First-principles data

DFT (PBEsol) predicts that a 2D sheet of WSSe has a length of lattice vector a of 3.207 Å, an average nearest-neighbor distance of 2.443 Å and a vertical height h between the lowest and highest atoms of 3.243 Å. r2SCAN+D3(BJ) gives trigonal MgCdPI (space group P3m1, #156) (ε_biax = +0.5% in the (0001) plane) a strain energy of 0.487 meV/atom and an average of the two in-plane principal stresses (tension taken as positive) of 0.521 GPa. DFT (PBEsol) gives cubic perovskite lead zirconium oxide a Poisson's ratio from the Hill-averaged bulk and shear moduli of 0.291, an isotropic aggregate VP of 5.880 km s⁻¹, a transverse acoustic velocity vT in polycrystalline form of 3.189 km s⁻¹ and a Debye temperature from elastic constants of 437.3 K. In experiments on GeO2 (rutile, P42/mnm), the band gap is 4.6 eV (single crystal, spectroscopic ellipsometry). DFT-LDA gives trigonal germanium oxide (space group P-3m1, #164) a theoretical band gap Eg of 2.90 eV. HSE06@PBE gives orthorhombic ordered Hf0.5Zr0.5O2 (space group Pmmn, #59) (+3% [010] uniaxial strain, lateral dimensions fixed) a theoretical minimum direct band gap of 6.056 eV. r2SCAN meta-GGA predicts that trigonal HfTaMoC3 (hafnium tantalum molybdenum carbide) (space group P-3m1, #164) (-1.5% uniaxial strain parallel to [11-20]) has a density of states within about 0.4 eV of the Fermi energy of 0.330 states/eV per atom, a strain energy of 4.042 meV/atom and a uniaxial stress (tension positive) of -7.544 GPa. PET-MAD-S 1.6 (machine-learned potential) predicts that monoclinic Ag5Ti2F13 (silver titanium fluoride) (space group C2/m, #12) (ε_biax = +1.5% in the (001) plane) has a strain energy of 1.459 meV/atom and an average of the two in-plane principal stresses (tension taken as positive) of 1.140 GPa. DFT-LDA predicts that triclinic ordered YGaAl0.5In0.5N3 (space group P1, #1) (-1.5% uniaxial strain parallel to [001]) has a mean atomic volume of 13.3 Å³/atom. DFT (PBEsol) gives orthorhombic CrSnO4 (chromium tin oxide) (space group Cmmm, #65) a mean atomic volume of 10.8 Å³/atom. GFN1-xTB (tight binding) gives monoclinic ordered Si0.5Ge0.25Sn0.25 (space group Cm, #8) (-0.5% uniaxial strain parallel to [100]) a mean atomic volume of 24.6 Å³/atom. DFT (PBE) gives orthorhombic FeGeSi (space group Ima2, #46) a net magnetization of 0.34 μ_B/atom. DFT-LDA gives IrMn3N (space group Pm-3m) (remark: doubtful) a theoretical band gap Eg of 0.00 eV. SevenNet-0 (machine-learned potential) gives Cu5Pt3 (space group P-6m2) a lowest optical phonon frequency at Γ (imaginary shown as negative) of -46.94 cm^-1. DFT (PBEsol) gives SnSi3 (space group P3m1) (at 3 GPa) a lowest optical phonon frequency at Γ (imaginary shown as negative) of 54.92 cm^-1. DFT-LDA gives orthorhombic ordered Cd0.8Hg0.2Te (space group Imm2, #44) (+0.5% uniaxial strain parallel to [100]) a hole effective mass (harmonic mean over directions) of 0.088 m0, a strain energy of 0.105 meV/atom and a uniaxial stress (tension positive) of 0.200 GPa. WC predicts that trigonal ordered SnS0.5Se0.5 (space group P3m1, #156) has a mean atomic volume of 26.7 Å³/atom.